We ran optB88-vdW on WGeSi [P-62m] and found that its density of states N(E) averaged over approximately E_F ± 0.2 eV is 0.587 states/eV per atom.
We ran r²SCAN on Y2Te3 [R-3c] and found that its volume per atom is 35.9 Å³ per atom.
When IrCuAl2 [P6_3mc, #186] is calculated with GGA-PBEsol, the lowest zone-center optical phonon frequency (negative if imaginary) is 59.49 cm⁻¹, the ab-plane electron-phonon resistivity at 300 K is 12.10 μΩ·cm, the e-ph resistivity at 300 K (I ∥ c) is 18.92 μΩ·cm, the λ is 0.406 and the electron mean free path λ (300 K) is 8.523 nm.
When LaRuRh [Imma, #74] is calculated with PET-OMat-S (machine-learned potential), the heat of formation is -0.40 eV per atom.
When tetragonal KN3 [I4/mcm] is calculated with GGA-PBEsol (remark: without LO-TO splitting), the highest optical phonon frequency at Γ is 2099 cm⁻¹. When it is measured, the highest zone-centre phonon is 2030 cm⁻¹ (powder, IR spectroscopy).
We ran r²SCAN+rVV10 on W2Nb2S4Te3Se [Pm, #6] and found that its density of states N(E) averaged over approximately E_F ± 0.4 eV is 0.394 states/eV per atom and its Γ-point frequency of the computational cell's topmost phonon branch is 384.7 cm⁻¹.
When Zr2Ge [P4/nmm, #129] is calculated with r²SCAN, the lowest zone-center optical phonon frequency (negative if imaginary) is 109.9 cm⁻¹.
When ordered Mg0.125Cd0.875S [P3m1, #156] is calculated with GGA-PBEsol, the θ_D^el is 225.8 K.
We ran PET-MAD-S 1.6 (machine-learned potential) on Nb3MoRu2 [Cmmm] (+1.5% biaxial strain in the (001) plane) and found that its E(ε) − E(0) is 8.699 meV per atom and its mean in-plane normal stress in the tension-positive convention is 5.709 GPa.
When ordered Mg0.5Zn0.5Te [P-4m2, #115] is calculated with BLYP, the average high-frequency dielectric constant is 6.860, the long-wavelength refractive index n_∞ averaged over polarisation directions is 2.619 and the birefringence (n_e − n_o) is -0.064.
When Hg3TeS2 [C2, #5] is calculated with optB88-vdW, the calculated min. direct gap is 0.724 eV.
We ran GGA-PBEsol on Cr3N2 [R-3m, #166] and found that its density of states N(E) averaged over approximately E_F ± 0.2 eV is 0.735 states/eV per atom, its G_VRH is 196.0 GPa, its VRH-averaged elastic modulus E is 492.7 GPa, its elastic stiffness c11 is 605.1 GPa, its elastic stiffness c12 is 190.8 GPa and its elastic stiffness c13 is 174.3 GPa.
We ran HSE on In4Al2PSb5 [P3m1, #156] (+1.5% equibiaxial strain in (0001)) and found that its volume per atom is 32.1 Å³ per atom.
We ran r²SCAN on BaInZn2Ge [Imm2, #44] and found that its intrinsic resistivity at 300 K is 28.3 μΩ·cm.
When Mg2Al2Te4Se [P-3m1, #164] is calculated with PET-OMAD-S+D3(BJ) (machine-learned potential), the lowest zone-center optical phonon frequency (negative if imaginary) is 30.41 cm⁻¹.
We ran PET-MAD-S 1.6+D3(BJ) (machine-learned potential) on Ca2AgSb [Fm-3m, #225] and found that its lowest zone-center optical phonon frequency (negative if imaginary) is 69.03 cm⁻¹.
We ran HSE on Pb2CdSnSe4 [R3m] (+0.8% uniaxial strain along [0001]) (remark: without LO-TO splitting) and found that its highest optical phonon frequency at Γ is 161 cm⁻¹.
We ran DD-r²SCANH on MoSTe [Cm, #8] (-3% axial strain in the [010] direction) and found that its calculated bandgap energy is 1.22 eV.
When AlBN2 [R3m, #160] (at 1.5 GPa) is calculated with HSE06+BSE, the index of refraction n at a wavelength of 589 nm accounting for electron-hole attraction is 2.264.
We ran MACE-MPA-0 (machine-learned potential) on PtCu2In [P4/mmm] and found that its elastic stiffness c44 is 63.76 GPa, its Voigt-Reuss-Hill Poisson ratio ν_VRH is 0.337, its longitudinal wave speed c_L in a polycrystal is 4.121 km/s, its S-wave velocity of the polycrystalline material is 2.042 km/s and its θ_D^el is 276.1 K.
We ran optB88-vdW on Sr2CuO2I [R-3m, #166] and found that its electron band mass is 0.56 m_0.
We ran r²SCAN on Mg3VRh4 [R-3m, #166] and found that its mass density is 7.773 g/cm^3, its mean NN distance is 2.578 Å, its unit-cell parameter a is 4.337 Å, its cell length c is 21.07 Å and its mean distance d_avg of the 8 nearest atoms from the V site is 2.596 Å.
When Nb2RuNiSn2 [I-42d, #122] is calculated with r²SCAN+rVV10, the calculated min. direct gap is 0.652 eV.
When pyrite-type TiO2 [Pa-3] is calculated with HSE (remark: without LO-TO splitting), the highest optical phonon frequency at Γ is 707 cm⁻¹. Experiment gives TiO2 (rutile, P42/mnm) a highest zone-centre phonon of 826 cm⁻¹ (B2g, highest Raman-active mode).